Crystal & Symmetry & Functional & ΔHf [eV per atom] & experiment \\
\hline
C14 ZrAl₂ & P6₃/mmc, hexagonal & r2SCANh & -0.6 & formation enthalpy -168.9 kJ/mol (C14 Laves, MgZn2 type (hP12), 298 K, solution calorimetry in liquid Al) \\